Simulation summary

| Formula | Symmetry | Case | Functional | Remark | Result | lab value |
|---|---|---|---|---|---|---|
| Pb4Ge2Se4TeS | Amm2 | on the lattice of Pb4Sn2Se4TeS | DFT-PBEsol | - | average electron effective mass 1.47 m_e | - |
| MoTaSe4 | P-6m2, no. 187 | under 1.5 GPa | rev-vdW-DF2 | - | electronic density of states near the Fermi level (within about 0.2 eV) 0.445 states/eV per atom | - |
| CdSn3O4 | - | free-standing 2D crystal, +2% in-plane uniaxial strain perpendicular to the shortest lattice vector | DFT-PBEsol | - | average distance from each atom to its closest neighbor 2.213 Å; thickness d from the bottommost to the topmost atom 2.228 Å; shortest Cd–neighbor distance in the first coordination shell 2.193 Å; maximum distance from Cd to its first-shell neighbors 2.193 Å; in-plane lateral strain 0.008 % | - |
| Au3Zn | R-3m, no. 166 | - | PET-OMat-S (machine-learned potential) | - | atomic volume 17.3 A^3/atom | Au3Zn (Cmce): volume 16.26 Å³/atom (diffraction) |
| Ir5Sn7 | I4mm, no. 107 | - | PW91 | doubtful | electronic density of states near the Fermi level (within about 0.4 eV) 0.374 states/eV per atom | - |
| AgCuSnSe3 | Cm, no. 8 | -1.5% [100] uniaxial strain | DFT-PBEsol | - | maximum distance from Cu to its first-shell neighbors 2.414 Å; average strain perpendicular to the loading direction 0.480 % | - |
| HfTi2SiO8 | Pm, no. 6 | - | DFT (LDA) | - | atomic volume 10.0 A^3/atom | - |
| germanium diselenide (GeSe2) | I-42d, no. 122 | +3% [001] uniaxial strain | DFT-PBE | - | total energy per atom referenced to zero strain 1.199 meV atom⁻¹; uniaxial normal stress (compression negative) 0.417 GPa | - |